In experiments on AuCu (P4/mmm), the volume is 14.39 Å³/atom (diffraction). We ran PET-MAD-S 1.6 (machine-learned potential) on L10 AuCu and found that its volume is 15 Å^3/atom.